Calculated properties

We ran HSE06 on the cesium thallium bromide Cs₂Tl₃Br₅ in C2/m, no. 12 and found that its density is 4.878 g/cm³, its mean distance to the nearest neighbour is 3.357 Å, its lattice constant a is 17.52 Å, its lattice constant b is 4.881 Å, its lattice constant c is 12.56 Å and its β of the conventional cell is 125.8 °.

We ran HSE06 on the neutral point defect Ir(Ru) in NbMnRuIr intermetallic in F4̄3m, no. 216 (pure-element reservoirs, 32-atom supercell) (remark: doubtful: it includes the strain energy of another functional's geometry) and found that its defect formation energy is 0.04 eV.

We ran HSE06 on the point defect Na(Sr) in strontium platinum nickel oxide Sr₂PtNiO₆ in R3̄, no. 148 (site fraction 1/6) (remark: doubtful: it includes the strain energy of another functional's geometry) and found that its substitution energy is 5.06 eV.

When CsGaSe2 in C2/c is calculated with PET-MAD-S 1.6 (machine-learned potential), the energy of formation is -1.17 eV/atom.

When molybdenum-site vanadium in MoAl₅ intermetallic in P6₃22, no. 182 (site fraction 1/6) is calculated with HSE06, the density of states within about 0.4 eV of the Fermi level is 0.152 states/eV per atom.

When the point defect Ir(Pt) in hafnium platinum germanide HfPtGe in P31m, no. 157 (site fraction 1/9) is calculated with r2SCAN+SOC (remark: doubtful: the cells may differ in a second way, such as a distortion that only some of them made, so their differences needn't come from the stated change), the density of states within about 0.4 eV of the Fermi level is 0.333 states/eV per atom.

We ran PBEsol on Mo substituting for Cr in CrNi7 in P4/mmm (1 in 4) (remark: doubtful) and found that its lattice constant a is 4.930 Å, its lattice constant c is 3.470 Å, its mean distance from the doped site to its 12 nearest neighbours is 2.480 Å and its change in volume per atom is 1.363 %.

When a (010)-oriented surface of LaNi₂Zn₅ intermetallic in Immm, no. 71 (film 10.8 angstroms in thickness) is calculated with r2SCAN+rVV10, the density of states within about 0.2 eV of the Fermi level is 0.495 states/eV per atom.

When rutile germanium dioxide is calculated with HLE16, the theoretical widest gap near the Fermi level is 2.002 eV and the theoretical gap between filled and empty levels is 2.002 eV. Measurements on GeO2 (P42/mnm) find a band gap of 4.68 eV (rutile, 10 K, optical absorption).

We ran PBEsol on the cesium gold bromide Cs₃Au₂Br in P4/mmm, no. 123 and found that its elastic Debye temperature is 115.9 K.

We ran PBEsol on copper zinc silicon sulfide in Fmm2, no. 42 and found that its volume is 17.7 Å³/atom. Experimentally, Cu2ZnSiS4 (Pmn21) has a volume of 18.26 Å³/atom (296 K, diffraction).

We ran MACE-MPA-0 (machine-learned potential) on YHOS in P2₁/m, no. 11 and found that its volume is 15.9 Å³/atom.

We ran PBEsol on the neutral point defect V(Sc) (site 2 of 2) in lanthanum scandium oxide La₃ScO₆ in R3̄, no. 148 (cell size N_atoms = 40) and found that its net spin moment of the cell is 3 μB and its largest spin moment on one atom is 0.143 μB.

When a (100)-oriented surface of magnesium silver titanium selenide MgAg₂TiSe₄ in I4̄, no. 82 (film 14.8 angstroms in thickness) is calculated with HISS, the ionization energy is 6.88 eV.

When BiAs₃S₆ in P2₁/m, no. 11 is calculated with rVV10, the mean electron mass is 0.26 m_e.

When LaY₅PSb₅ in Cm, no. 8 is calculated with r²SCAN, the volume is 29.6 Å³/atom.

We ran PBEsol on the molybdenum ruthenium silicide MoRu₂Si in P4/mmm, no. 123 and found that its bulk modulus is 297 GPa.

We ran PBEsol on a neutral P vacancy (next to 2 Ga and 2 In) in InGa3P2As2 in Pmm2 (32-atom cell) (remark: doubtful: two programs disagree under PBEsol) and found that its net spin moment of the cell is 0.487 μB.

When a neutral Cu vacancy (site 1 of 2) in Ti2IrPtCu2Al2 in P-4m2 (32-atom cell, from the pure elements) is calculated with SOGGA11 (remark: doubtful: it includes the strain energy of another functional's geometry), the defect formation energy is -0.51 eV.

We ran HSE06+D3(BJ) on the point defect Bi(Sn) (site 4 of 7) in magnesium tin oxide MgSn₇O₈ in I4mm, no. 107 (site fraction 1/14) (remark: doubtful) and found that its substitution energy is 1.37 eV.

We ran SCAN+rVV10 on the rubidium sodium manganese oxide Rb₂NaMnO₄ in P2₁/m, no. 11 and found that its theoretical widest gap near the Fermi level is 2.084 eV and its theoretical gap between filled and empty levels is 2.084 eV.

When the neutral point defect Cᵢ in YAuGa₆ intermetallic in P4/mmm, no. 123 (pure-element reservoirs, 32-atom supercell) is calculated with HSE06 (remark: doubtful: it includes the strain energy of another functional's geometry), the defect formation energy is 5.90 eV.

When the (101) surface of Ba2Rh in P42/mnm (7.7 Å film) is calculated with MS-PBEl, the work function is 1.85 eV.

We ran HSE06 on a slab cut parallel to the (110) plane of ScIrGa₂ intermetallic (≈8-Å-thick layer with the outermost Sc substituted by Y, indices in the ordered crystal's lattice basis) and found that its density of states within about 0.2 eV of the Fermi level is 0.461 states/eV per atom.